Simulation summary

Ru7Rh in P-6m2 by GFN1-xTB (tight binding) => volume 14 Å³/atom
AlPd$_6$Te in No. 123 by optB88-vdW => volume 16 Å³/atom
BaTi$_2$O$_5$ in No. 12, at 8 GPa by PBEsol => volume 12 Å³/atom; vs experimental value: BaTi2O5 (C2/m) at ambient pressure: volume 12.68 Å³/atom (diffraction)
Ba$_6$Mn$_2$N$_6$O in No. 148 by PET-OMat-S (machine-learned potential) => volume 22 Å³/atom
Bi$_2$O$_2$Te in No. 139, ε_[110] = +1%, uniaxial by HSE06 => volume 20 Å³/atom
Al2CoCu2 in I4/mmm by MACE-MPA-0 (machine-learned potential) => volume 12 Å³/atom
Al$_7$P$_3$As$_3$Sb in No. 44 by GFN1-xTB (tight binding) => volume 22 Å³/atom
Na$_2$MgH$_4$ in No. 139 by PBEsol => volume 12 Å³/atom
BiSb$_3$Te$_6$ in No. 15 by PBEsol => volume 31 Å³/atom
MgGeO3 in P21/m, -3% uniaxial strain along [010] by rev-vdW-DF2 => volume 12 Å³/atom; vs experimental value: unstrained MgGeO3 (C2/c): volume 10.88 Å³/atom (293 K, diffraction)
AlNb$_4$Mo$_5$ in No. 123 by PET-OMat-S (machine-learned potential) => volume 17 Å³/atom
Ba$_3$ZnSe$_4$ in No. 167 by r2SCAN => volume 33 Å³/atom
HfSn$_4$S$_4$Se$_6$ in No. 156, (0001) plane strained biaxially by +1% by SevenNet-0+D3(BJ) (machine-learned potential) => volume 24 Å³/atom
Ga3Al3As2Sb4 in P3m1, -2.4% biaxial strain in the (10-10) plane by PET-OMat-S+D3(BJ) (machine-learned potential) => volume 26 Å³/atom
In$_3$TiSn$_2$O$_6$ in No. 12, C2/m configuration, 67% heteroatomic pairs by MACE-MPA-0 (machine-learned potential) => volume 16 Å³/atom
WNbSeTe$_3$ in No. 156 by rev-vdW-DF2 => volume 25 Å³/atom